Computed values

Crystal	Space group	Case	Theory	Remark	Result	experimental value
delafossite CuRhO2	R-3m	+1.5% biaxial strain in the (0001) plane	SevenNet-0 (machine-learned potential)	-	volume per atom 12.4 Å^3/atom	unstrained CuRhO2 (R-3m): volume 11.71 Å³/atom (diffraction)
trigonal Ge2Ga2Te5	P-3m1	+0.8% biaxial strain in the (0001) plane	DFT-LDA	doubtful	density of states N(E) averaged over approximately E_F ± 0.2 eV 0.393 states/eV per atom	-
orthorhombic ordered GeSe0.5S0.5	Pmc21	-	DFT (PBEsol)	-	volume per atom 20.7 Å^3/atom	-
cubic nickel germanide (NiGe)	Pm-3m	-	DFT (PBEsol)	-	density of states N(E) averaged over approximately E_F ± 0.2 eV 0.481 states/eV per atom; average Fermi velocity 6.672 10⁵ m/s	-
hexagonal Sn	P63/mmc	-	vdW-DF-cx	-	density of states N(E) averaged over approximately E_F ± 0.2 eV 0.050 states/eV per atom	-
orthorhombic AuAsF4	Cmmm	-	r2SCAN+D3(BJ)	-	D_calc 6.009 g/cc; avg. NN distance r_NN 2.098 Å; cell parameter along the b axis 7.771 Å; cell length c 3.185 Å; mean bond length between the As site and its 6 nearest neighbours 2.063 Å	-
double perovskite LiLa2RuO6	-	+1.5% uniaxial strain along [010]	DFT (PBE)	not the ground state	volume per atom 12.7 Å^3/atom	unstrained LiLa2RuO6 (P21/c): volume 12.20 Å³/atom (diffraction)
Pb2HfTiO6	P4mm	+2% biaxial strain in the (001) plane, other dimensions held	DFT (PBE)	-	directional harmonic mean hole mass ⟨1/m_h*⟩⁻¹ 0.623 m0; strain energy E_s 9.688 meV atom⁻¹; average in-plane stress (tensile positive) 5.625 GPa	-
TiMoRu3Ir3	P4mm	-	MACE-MPA-0 (machine-learned potential)	-	C44 178.6 GPa; Poisson's ratio (Voigt–Reuss–Hill average) 0.274; longitudinal sound velocity v_l (polycrystalline) 5.925 km/s; shear sound speed (polycrystalline) 3.308 km/s; θ_D^el 449.1 K	-
orthorhombic zirconium oxide (ZrO2)	Ccce	on the lattice of TiO2	r2SCAN meta-GGA	doubtful	directional harmonic mean hole mass ⟨1/m_h*⟩⁻¹ 1.084 m0	-
hexagonal NiAl7 intermetallic	P-6m2	+1.5% biaxial strain in the (0001) plane	PET-OMat-S (machine-learned potential)	-	volume per atom 15.7 Å^3/atom	-
Mg2Ni3P	R-3m	+1.5% uniaxial strain along [0001], other dimensions held	MACE-MPA-0 (machine-learned potential)	-	strain energy E_s 2.256 meV atom⁻¹; uniaxial tensile stress (negative in compression) 3.653 GPa	-
cubic PdZnAl intermetallic	F-43m	-	MACE-MPA-0 (machine-learned potential)	-	ΔH_f -0.42 eV atom⁻¹	-
tetragonal niobium tungsten oxide (NbWO5)	I4mm	-	rSCAN	doubtful: it includes the strain energy of another functional's geometry	ΔH_f -2.41 eV atom⁻¹	-
tetragonal strontium cadmium fluoride (SrCdF4)	P4/mmm	on the lattice of SrPbF4	DFT (PBEsol)	-	lowest Γ-point phonon frequency excluding acoustic modes (imaginary reported as negative) -37.97 1/cm; ⟨ε_∞⟩ 2.537; long-wavelength index of refraction (isotropic average) 1.593; extraordinary minus ordinary refractive index -0.013	-
monoclinic ordered SnS0.25Se0.75	Pm	-	rev-vdW-DF2	-	ΔH_f -0.49 eV atom⁻¹	-
tetragonal hafnium niobium titanium oxide (Hf2NbTiO8)	I-42m	-	MACE-MPA-0+D3(BJ) (machine-learned potential)	-	volume per atom 10.7 Å^3/atom	-
AlV3O6	Pm	-	DFT (PBE)	-	magnetic moment per atom 0.48 μB/atom	-
tetragonal TiCoGa5 intermetallic	P4/mmm	-	WC	-	density of states N(E) averaged over approximately E_F ± 0.2 eV 0.428 states/eV per atom	-
A15 V3Ga	-	-	BLYP	-	density of states N(E) averaged over approximately E_F ± 0.2 eV 1.958 states/eV per atom	-
TiPtS3Se	-	sheet	DFT (PBE)	-	avg. NN distance r_NN 2.391 Å; z_max − z_min of the atomic positions 3.087 Å; a-axis lattice constant 3.519 Å; cell parameter along the b axis 5.884 Å; mean bond length between the Ti site and its 6 nearest neighbours 2.475 Å	-
FeMgO2	C2/m	-	DFT-LDA	not the ground state; doubtful	density of states N(E) averaged over approximately E_F ± 0.4 eV 0.641 states/eV per atom	-
monoclinic zirconium tantalum carbide (Zr2Ta3C5)	C2/m	+1.5% biaxial strain in the (001) plane	DFT (PBEsol)	-	calculated E_gap 0.00 eV	-
trigonal beryllium manganese scandium silicide (Be2MnScSi2)	P-3m1	at 4 GPa	DFT (PBEsol)	-	density of states N(E) averaged over approximately E_F ± 0.2 eV 0.422 states/eV per atom	-
In2GaAlP4	R3m	-	DFT (PBEsol)	-	calculated E_gap 0.81 eV	Al0.25Ga0.25In0.5P (alloy, F-43m): band gap 2.25 eV (disordered alloy, at direct-indirect crossover composition)
monoclinic barium indium niobium oxide (Ba4InNbO8)	C2/m	-	r2SCAN meta-GGA	-	a-axis lattice constant 14.07 Å; cell parameter along the b axis 4.143 Å; cell length c 8.360 Å; D_calc 6.321 g/cc; avg. NN distance r_NN 2.223 Å; ∠(a, c) of the conventional cell 107.4 degrees	-
monoclinic ordered W0.75Mo0.25SeTe	Pm	-1.2% uniaxial strain along [100]	rev-vdW-DF2	-	a-axis lattice constant 5.831 Å; cell parameter along the b axis 3.427 Å; cell length c 13.84 Å; D_calc 8.854 g/cc; avg. NN distance r_NN 2.600 Å; min. Se–1NN distance 2.533 Å	-
trigonal ordered InP0.25As0.5Sb0.25	P3m1	-	DFT (PBEsol)	without LO-TO splitting	ω_max(Γ) 303 1/cm	-
TaWMo2	P2/m	-1% biaxial strain in the (001) plane	revPBE	-	density of states N(E) averaged over approximately E_F ± 0.2 eV 0.419 states/eV per atom; average Fermi velocity 7.299 10⁵ m/s; strain energy E_s 4.408 meV atom⁻¹; average in-plane stress (tensile positive) -4.386 GPa	-
Cu2Br3	R-3c	-	PET-OMat-S (machine-learned potential)	without LO-TO splitting	ω_max(Γ) 167 1/cm	-
Al6SbAs5	P3m1	-	HSE06@PBE	-	calculated minimum direct band gap 1.589 eV	-
orthorhombic titanium silicide (TiSi)	Cmmm	+3% biaxial strain in the (001) plane	DFT-LDA	-	density of states N(E) averaged over approximately E_F ± 0.2 eV 0.601 states/eV per atom; average in-plane stress (tensile positive) 5.501 GPa	-